Computed values

Formula; Space group; Case; Functional; Remark; Result; measured
AlGaAu2S4; I-4; P = 1.5 GPa; PBE; -; relative volume change -1.983 %; -
Al4PbBaTe8; P422; (001) biaxial strain, ε = +1.5%; vdW-DF-cx; -; calculated band gap 1.57 eV; -
Si4C3Ge; Amm2; -; PBE+D3(BJ); -; average DOS within approximately ±0.2 eV of the Fermi level 0.100 states/eV per atom; -
Ti3Ca2BaO9; Cmmm; -; PBE; -; "direction-averaged hole mass m_h (harmonic mean) 1.157 m₀; Hill shear modulus 80.89 GPa; Hill-averaged Young's modulus 209.3 GPa; Poisson's ratio (Voigt–Reuss–Hill average) 0.294; longitudinal sound velocity v_l (polycrystalline) 7.790 km s⁻¹"; -
orthorhombic PbBr2; -; -; PBEsol; -; atomic volume 29.7 Å^3/atom; volume = 30.32 Å³/atom (diffraction)
AlLuLa2O6; C2/m; -1.6% [001] uniaxial strain; HSE06@PBE; -; calculated band gap 5.99 eV; -
GeSi2; C2/m; -; PET-MAD-S 1.6 (machine-learned potential); without LO-TO splitting; highest Γ-point phonon frequency 498 1/cm; -
HfCl4; P2/c; +4.5% [010]/[001] shear strain; PET-MAD-S 1.6+D3(BJ) (machine-learned potential); -; "ΔE vs. the undeformed cell 2.023 meV/atom; tangential stress 0.534 GPa"; -